C10O10Mn2 (C2/c): theory against experiment

### Volume
| source | value | notes |
|---|---|---|
| rVV10 | 14.86 Å³/atom | calculated |
| r²SCAN+rVV10 | 14.34 Å³/atom | calculated |
| lab | 16.10 Å³/atom | diffraction |
| lab | 15.31 Å³/atom | 120 K, diffraction |
| lab | 15.26 Å³/atom | diffraction |